Calculated properties

DFT (r2SCAN) predicts that Al₃InAs₃Sb [Cm, monoclinic] has an E_f of -0.47 eV atom⁻¹.
PBEsol+DMFT predicts that niobium monoxide [Pm3̄m, cubic] has a largest long-lived d-shell local moment in the paramagnetic state of 0.071 μ_B and a maximum instantaneous local moment of a d shell of 1.579 μ_B.
DFT (r2SCAN) predicts that CsLaTe2 [R-3m] has a mean atomic volume of 43.9 Å³/atom.
hybrid DFT (HSE06) gives Pb₂InLa₆ [P6̄2m, hexagonal] a mean atomic volume of 34.5 Å³/atom.
r²SCAN+rVV10 gives a neutral H interstitial in Tl2HgSiTe4 [I-42m] (32-atom cell, from the pure elements) a formation enthalpy of 0.91 eV.
MACE-MPA-0+D3(BJ) (machine-learned potential) gives the (010) surface of Sr2PdO4 [Pbam] (4.9 Å film) a surface energy per unit area of 1.67 J/m².
AM05 predicts that Y₃Mg₅ [Cmmm, orthorhombic] has an electronic DOS in a window of about ±0.4 eV centered on the Fermi energy of 0.852 states/eV per atom.
HSEsol gives the (0001) surface of VSn2 [P6422] (4.9 Å film) an electron work function of 4.30 eV.
hybrid DFT (HSE06) gives Mo substituting for Ti in TiV5Pd2 [P-4m2] (1 in 4) an electronic DOS in a window of about ±0.4 eV centered on the Fermi energy of 0.826 states/eV per atom.
WC predicts that a neutral vacant zirconium site (Va_Zr) (site 5 of 5) in Al₃Zr₁₂Hf [P4/mmm, tetragonal] (supercell of 32 atoms) has an electronic DOS in a window of about ±0.4 eV centered on the Fermi energy of 1.116 states/eV per atom.
r²SCAN+D3(BJ)-ATM gives AlTi₂C MAX phase an electronic DOS in a window of about ±0.4 eV centered on the Fermi energy of 0.364 states/eV per atom.
DFT-PBEsol predicts that GaIn₄As₂Sb₃ [I4̄m2, tetragonal] has a bulk elastic modulus of 48 GPa.
DFT-PBEsol predicts that the (001) surface of CoPtSi2 [P21] (14.1 Å film) has an electron work function of 5.04 eV.
mBEEF predicts that lanthanum substituting for neodymium (La_Nd) in neodymium metaborate [C2/c, monoclinic] (1-in-4 replacement) has a calculated maximum bandgap in the neighbourhood of the Fermi energy of 2.445 eV and a calculated HOMO-LUMO energy gap ΔEHL of 2.445 eV.
DFT (r2SCAN) predicts that AlPd₂Pt [Fmmm, orthorhombic] has an electronic DOS in a window of about ±0.4 eV centered on the Fermi energy of 0.542 states/eV per atom.
DFT-PBEsol gives the (110) surface of MgLa2Zn [Fm-3m] (10.7 Å film) an electronic DOS in a window of about ±0.2 eV centered on the Fermi energy of 1.014 states/eV per atom.
hybrid DFT (HSE06) gives a (112̄0)-oriented surface of NbTaHf [P3m1, trigonal] (7.0-Å-thick slab) (remark: doubtful: it includes the strain energy of another functional's geometry) a surface energy per unit area of 2.20 J/m².
hybrid DFT (HSE06) predicts that platinum substituting for ruthenium (Pt_Ru) in RuLa₄Mg [F4̄3m, cubic] (1-in-4 replacement) (remark: doubtful: it includes the strain energy of another functional's geometry) has a ΔE_sub of -1.87 eV.
HISS predicts that germanium substituting for palladium (Ge_Pd) in delta-Al₃Pd₂ (8.33% Ge substitution) has an electronic DOS in a window of about ±0.4 eV centered on the Fermi energy of 0.153 states/eV per atom.
hybrid DFT (HSE06) gives ZnCaBaN₂ [I4mm, tetragonal] a conduction-band effective mass of 0.35 m0.
hybrid DFT (HSE06) gives Co₃Fe₂Ge [P3̄m1, trigonal] an electronic DOS in a window of about ±0.4 eV centered on the Fermi energy of 0.097 states/eV per atom, a near-EF spin polarization of 88.22 % and a largest local spin magnetic moment μ_spin of 3.339 μ_B.
r²SCAN+rVV10 gives Sr substituting for In (site 2 of 2) in epsilon-InSe [P-6m2] (1 in 16) a calculated maximum bandgap in the neighbourhood of the Fermi energy of 0.292 eV and a calculated HOMO-LUMO energy gap ΔEHL of 0.292 eV. As measured, undoped InSe (P-6m2) has a band gap of 1.31 eV (4 K, near-band-edge photoluminescence peak).
hybrid DFT (HSE06) predicts that a neutral vacant nickel site (Va_Ni) (site 5 of 7) in Ni₁₃Cr₂ [P1̄, triclinic] (Ni-rich case, periodic cell with 30 atoms) (remark: doubtful: it includes the strain energy of another functional's geometry) has a formation enthalpy of -9.68 eV.
HSE03 predicts that a neutral phosphorus-on-arsenic antisite defect (P_As) (site 1 of 2) in Ga₇PAs₂Sb₄ [Imm2, orthorhombic] (supercell of 28 atoms) has a calculated maximum bandgap in the neighbourhood of the Fermi energy of 0.640 eV and a calculated HOMO-LUMO energy gap ΔEHL of 0.640 eV.